Simulation summary

tetragonal titanium(IV) selenide (TiSe2) [P42/nmc], under an applied pressure of 4 GPa
functional: DFT (PBEsol)
average volume per atom: 19.8 Å³ per atom
measured: TiSe2 (P-3m1) at ambient pressure: volume = 21.60 Å³/atom (diffraction)

rhombohedral Pb1 Se1 Te1 Zn1 [R3m]
functional: DFT (PBEsol)
average volume per atom: 25.3 Å³ per atom

4H-barium manganese trioxide
functional: PET-OMat-S (machine-learned potential)
remark: not the ground state
average volume per atom: 13.4 Å³ per atom
measured: BaMnO3 (R-3m): volume = 12.93 Å³/atom (diffraction)

orthorhombic S3 Te1 W2 [Imm2], uniaxially strained by +1% along [100]
functional: PET-OMat-S+D3(BJ) (machine-learned potential)
average volume per atom: 19.6 Å³ per atom

monoclinic S3 Se5 W4 [Pm]
functional: PBE+D3(BJ)
average volume per atom: 18.9 Å³ per atom

tetragonal barium titanium oxide [P4mm], under biaxial strain of -3.6% in the (001) plane
functional: PET-MAD-S 1.6 (machine-learned potential)
average volume per atom: 13.0 Å³ per atom
measured: unstrained BaTiO3 (P4mm): volume = 12.81 Å³/atom (298 K, diffraction)

orthorhombic N2 Ti1 Zr1 [Cmmm]
functional: DFT (r2SCAN)
average volume per atom: 10.9 Å³ per atom

Ba2ZrSnO6 [Fm-3m]
functional: DFT (PBE)
average volume per atom: 14.8 Å³ per atom

tetragonal vanadium difluoride (VF2) [P42/mnm]
functional: DFT (PBE)
average volume per atom: 12.8 Å³ per atom
measured: volume = 12.44 Å³/atom (diffraction)

cubic Ge2 O6 Ta1 Ti1 [Fm-3m]
functional: SevenNet-l3i5 (machine-learned potential)
average volume per atom: 12.4 Å³ per atom

orthorhombic Ge1 Ir1 Pd5 Si2 [Amm2], under biaxial strain of -3% in the (010) plane
functional: PET-OMAD-S (machine-learned potential)
average volume per atom: 14.0 Å³ per atom

Pt3TeSe5 [P3m1], +4.5% biaxial strain in the (0001) plane
functional: PBE+D3(BJ)
average volume per atom: 21.0 Å³ per atom

B2 RuAl [Pm-3m]
functional: DFT (r2SCAN)
average volume per atom: 13.3 Å³ per atom
measured: volume = 13.39 Å³/atom (diffraction)

rhombohedral Ge3 Si1 [R3m], under biaxial strain of -1% in the (10-10) plane
functional: GFN1-xTB (tight binding)
average volume per atom: 23.4 Å³ per atom

beta-WB [Cmcm], -0.75% uniaxial strain along [001]
functional: DFT (PBE)
average volume per atom: 10.5 Å³ per atom
measured: unstrained WB (I41/amd): volume = 10.27 Å³/atom (diffraction)

Sn2Ge2SeTe3 [Cm], +1.5% uniaxial strain along [001]
functional: PET-OMat-S (machine-learned potential)
average volume per atom: 30.0 Å³ per atom

rhombohedral B1 Ga1 Li4 Sb2 [R-3m]
functional: PET-MAD-S 1.6 (machine-learned potential)
average volume per atom: 17.2 Å³ per atom

tetragonal Ag2 Sc1 [I4/mmm], uniaxially strained by +0.5% along [110]
functional: DFT (PBE)
average volume per atom: 19.1 Å³ per atom

CoNi3Al4 [P4/mmm], at 1.5 GPa
functional: DFT (PBEsol)
average volume per atom: 11.5 Å³ per atom

rhombohedral Na1 Sc1 Se2 [R-3m]
functional: DFT (PBEsol)
average volume per atom: 22.4 Å³ per atom

monoclinic Al3 Ga3 In2 N8 [Pm]
functional: rSCAN
average volume per atom: 12.0 Å³ per atom

Ba2TiSnO6 [P4/mmm]
functional: DFT (PBE)
average volume per atom: 13.8 Å³ per atom

tetragonal Ba2 Hf1 O6 Zr1 [P4/mmm]
functional: DFT (LDA)
average volume per atom: 14.1 Å³ per atom

rhombohedral Mn3 Ni2 Pd2 [R3m]
functional: DFT (PBE)
remark: not the ground state; doubtful
average volume per atom: 12.7 Å³ per atom

hexagonal Al1 B2 Ga1 N4 [P-6m2], under an applied pressure of 1 GPa
functional: MACE-MPA-0+D3(BJ) (machine-learned potential)
average volume per atom: 10.7 Å³ per atom

CSi7 [Cm], +1.5% biaxial strain in the (001) plane
functional: Tersoff (force field)
average volume per atom: 17.3 Å³ per atom

tetragonal potassium scandium tetrafluoride (KScF4) [I-4m2]
functional: PET-MAD-S 1.6+D3(BJ) (machine-learned potential)
average volume per atom: 15.9 Å³ per atom
measured: KScF4 (C2/m): volume = 16.71 Å³/atom (293 K, diffraction)

1T-TaS2 [P-3m1], +1% uniaxial strain along [1-100]
functional: DFT (LDA)
average volume per atom: 17.8 Å³ per atom
measured: unstrained TaS2 (Fmm2): volume = 35.06 Å³/atom (diffraction)

hexagonal Ge1 Pd1 Ti1 [P-62m], under biaxial strain of -2% in the (0001) plane
functional: SevenNet-0 (machine-learned potential)
average volume per atom: 15.7 Å³ per atom
measured: unstrained Ge1 Pd1 Ti1 (P-62m): volume = 15.52 Å³/atom (293 K, diffraction)

tetragonal Ba2 In1 O6 Sb1 [P4/mmm]
functional: PBE+D3(BJ)
average volume per atom: 15.0 Å³ per atom

tetragonal O6 Sr2 Ti1 Zr1 [P4/mmm], under an applied pressure of 6 GPa
functional: PET-MAD-S 1.6 (machine-learned potential)
average volume per atom: 12.6 Å³ per atom

GdCu5 [P6/mmm], -1% uniaxial strain along [11-20]
functional: DFT (PBEsol)
average volume per atom: 14.4 Å³ per atom
measured: unstrained GdCu5 (P6/mmm): volume = 15.02 Å³/atom (diffraction)